DFT results

Q: What does MACE-MPA-0 (machine-learned potential) give for Al2Fe5Ga3 (C2/m, #12)?
A: The shear modulus (VRH average) is 47.22 GPa and the Young's modulus (Voigt–Reuss–Hill average) is 125.7 GPa.

Q: What does PBEsol give for In4Se3S (Pm-3m) (+1.5% uniaxial strain along [111]) (remark: without LO-TO splitting)?
A: The highest-frequency Γ mode without LO–TO splitting is 155 cm^-1.

Q: What does PBE give for cubic O3PbTi?
A: The isotropic Poisson ratio (VRH) is 0.275, the longitudinal acoustic velocity (polycrystalline average) is 6.049 km/s, the vt (polycrystal) is 3.370 km/s and the elastic-constant Debye temperature TD is 480.8 K.
Measurements on O3PbTi (perovskite, P4mm) find a Poisson's ratio of 0.2 (ceramic, approximate). Measurements on O3PbTi (P4mm) find a Debye temperature of 337 K (polycrystal, calorimetric, specific heat).

Q: What does PBE give for TiO2 (Fd-3m) (+2.25% biaxial strain in the (001) plane)?
A: The volume per atom is 25.0 Å³/atom.
In the lab, unstrained TiO2 (P42/mnm) shows a volume of 10.39 Å³/atom (diffraction).

Q: What does PBE give for CoMo2 (Fm-3m, #225)?
A: The mean density of states in a window of roughly ±0.2 eV centred on EF is 1.297 states/eV per atom.

Q: What does HSE06 give for As2ScY (P4/mmm, #123)?
A: The calculated electronic band gap is 0.00 eV.

Task: estimate the LDA result for ilmenite-type MnO3Sn.
Answer: largest atomic spin magnetic moment 4.738 μ_B

Task: estimate the PET-OMat-S (machine-learned potential) result for CdSb (Pmmm) (remark: doubtful: it relaxed to a cell whose proportions differ from the given one's by over 8%).
Answer: formation enthalpy 0.11 eV per atom
Experiment gives CdSb (Pbca) a formation enthalpy of -14.4 kJ/mol (298 K).

Task: estimate the PBE result for Ba3SiO (Pm-3m) (remark: doubtful).
Answer: longitudinal acoustic velocity (polycrystalline average) 3.905 km/s, vt (polycrystal) 2.291 km/s and elastic-constant Debye temperature TD 238.5 K

Task: estimate the PBE result for AlB6Sb7 (R3, #146).
Answer: volume per atom 19.8 Å³/atom

Task: estimate the MACE-MPA-0 (machine-learned potential) result for C2NbTa (P-6m2, #187) (P-6m2 site ordering, fraction of unlike pairs = 33%).
Answer: formation enthalpy -0.45 eV per atom

Q: What does LDA give for Cd2MnTe3 (Cm) (+3% uniaxial strain along [010], other dimensions held)?
A: The electron effective mass m* is 0.12 m₀.

Task: estimate the PBE result for O4TiV (I-4m2, #119) ((110) in-plane biaxial strain of +2%).
Answer: calculated electronic band gap 0.00 eV

Q: What does PBE give for CsCl-type CoHf (P = 4 GPa) (remark: not the ground state; doubtful)?
A: The largest atomic spin magnetic moment is 0.795 μ_B.

Task: estimate the mBJ result for HfO8Si2Sn (Imm2, #44).
Answer: electron effective mass m* 0.41 m₀

Task: estimate the LDA result for CsF (Fm-3m, #225) (in the TlF lattice).
Answer: calculated electronic band gap 4.76 eV
Experimentally, unstrained CsF (rocksalt, Fm-3m) has a band gap of 9.9 eV.

Q: What does PBE give for NiSi3Ti (Cmmm, #65)?
A: The formation enthalpy is -0.42 eV per atom.

Task: estimate the PET-OMAD-S (machine-learned potential) result for beta-MoSi2.
Answer: volume per atom 13.2 Å³/atom
In experiments on MoSi2 (I4/mmm), the volume is 13.42 Å³/atom (diffraction).

Task: estimate the revPBE result for Si4TaTi2V (Pmm2, #25).
Answer: calculated electronic band gap 0.00 eV

Task: estimate the HSE06 result for GdLuO3 (P3m1).
Answer: calculated electronic band gap 5.54 eV

Q: What does PBE give for GaN2Sc (R-3m, #166) ((0001) in-plane biaxial strain of -1%)?
A: The cell parameter a is 3.110 Å, the lattice constant c is 15.02 Å, the mass density is 5.650 g/cm3, the average nearest-neighbor distance ⟨dNN⟩ is 2.176 Å, the min. Sc–1NN distance is 2.216 Å and the distance from scandium to the furthest atom in its first coordination sphere is 2.216 Å.

Q: What does r2SCAN give for Al4CdO7 (C2/c, #15) (under uniaxial strain of +2.4% in the [100] direction)?
A: The strain energy per atom is 2.732 meV per atom and the tension-positive uniaxial stress is 3.131 GPa.

Task: estimate the r2SCAN result for Ge2N4Sn (P21/m, #11) ((100) in-plane biaxial strain of -0.5%).
Answer: strain energy per atom 0.686 meV per atom and ⟨σ∥⟩ (tension positive) -1.409 GPa

Q: What does MACE-MPA-0 (machine-learned potential) give for Au2Bi3Ga2Sb (Pm, #6)?
A: The bulk modulus is 36 GPa.